Formula, Space group, Case, measured, Functional, Remark, Atomic volume [Å3/atom]
ordered Mg0.5Cd0.5Te, P3m1, -, -, GGA-PBEsol, -, 34.2
CdCa6Sr, P4/mmm, +1.6% isotropic strain within the (001) plane, -, PET-OMat-S (machine-learned potential), doubtful: it relaxed to a cell whose proportions differ from the given one's by over 8%, 39.8
Sn6Cu5Au, P-3m1, -0.75% uniaxial deformation along [0001], -, GGA-PBEsol, -, 18.9
MgB2ZrO6, R-3, -2.25% isotropic strain within the (0001) plane, -, GGA-PBEsol, -, 9.6
H12CrAs4Cl2I, C2/m, -, -, PET-OMat-S (machine-learned potential), doubtful: it relaxed to a cell whose proportions differ from the given one's by over 8%, 21.5
IrMo, P-3m1, -, IrMo (Pmma): volume = 14.64 Å³/atom (diffraction), GGA-PBEsol, -, 14.8
Nb2CN, Imm2, -, -, PET-OMAD-S (machine-learned potential), -, 10.8
InGaPAs, P3m1, -1% uniaxial strain along [0001], -, GGA-PBEsol, -, 23.9
V3ScMgO8, Cc, -, -, PBE+U, -, 11.5
HgSnCO, R3m, -, -, r²SCAN, -, 16.7
ordered Sn0.25Ge0.75, P-4m2, -, -, GFN1-xTB (tight binding), -, 26.1
GeSi2O6, C2, -1.2% isotropic strain within the (001) plane, -, GGA-PBEsol, -, 12.8
CuBiS2, Amm2, -, CuBiS2 (Pnma): volume = 21.81 Å³/atom (diffraction), PBE+D3, -, 20.1
ordered Sn0.2Ge0.8, R3m, -, -, GGA-PBE, -, 26.3
tetragonal WO3, P4/ncc, -, volume = 13.74 Å³/atom (diffraction), CHGNet 0.3.0 (machine-learned potential), doubtful, 14.5
ordered Sc0.5Al0.5N, P3m1, -, -, PET-OMat-S (machine-learned potential), -, 12.6
post-perovskite calcium ruthenium trioxide, -, -, CaRuO3 (Pnma): volume = 11.29 Å³/atom (diffraction), SevenNet-0 (machine-learned potential), -, 11.5
ZrNb5, P2/m, -0.75% uniaxial strain along [010], -, MACE-MPA-0 (machine-learned potential), -, 19.0
magnesia (MgO), -, +2.4% isotropic strain within the (001) plane, "unstrained MgO (Fm-3m): volume = 9.35 Å³/atom (300 K, diffraction)", GGA-PBE, -, 9.9
Al2Co, I4/mmm, -, -, GGA-PBE, -, 12.9
CrMo3O12, Pm, -1% uniaxial strain along [010], -, rVV10, -, 12.7
TiMo2, Fmmm, +1.5% biaxial strain in the (010) plane, -, GGA-PBE, -, 16.2
low cristobalite (silicon dioxide), -, -, "volume = 14.27 Å³/atom (296 K, diffraction)", GGA-PBEsol, -, 14.9
diantimony trioxide (Sb2O3), Pccn, +4.5% isotropic strain within the (001) plane, unstrained Sb2O3 (Pccn): volume = 16.56 Å³/atom (diffraction), MACE-MPA-0 (machine-learned potential), -, 20.5
Sn4Ge3C, P-43m, -, -, GFN1-xTB (tight binding), -, 24.0
CuHgO2, P3m1, -, -, SevenNet-l3i5 (machine-learned potential), doubtful: it relaxed to a cell whose proportions differ from the given one's by over 8%, 14.6
CuAl3, Pm-3m, -, -, EAM (force field), -, 15.6
NaCuSe, P4/nmm, +2.4% uniaxial strain along [110], unstrained NaCuSe (P4/nmm): volume = 19.11 Å³/atom (diffraction), r²SCAN, -, 18.9
strontium titanium oxide (SrTiO3), R3m, +1.5% isotropic strain within the (11-20) plane, unstrained SrTiO3 (Pm-3m): volume = 11.91 Å³/atom (diffraction), rev-vdW-DF2, -, 12.4
RuPd2NiGe2, P-4m2, +1% biaxial strain in the (001) plane, -, GGA-PBEsol, -, 14.2
Cd2SeTe, P3m1, -, -, DFT-LDA, -, 29.8
β-cristobalite-type germanium oxide, I-42d, -, GeO2 (P42/mnm): volume = 9.20 Å³/atom (diffraction), PBE+D3(BJ), -, 16.0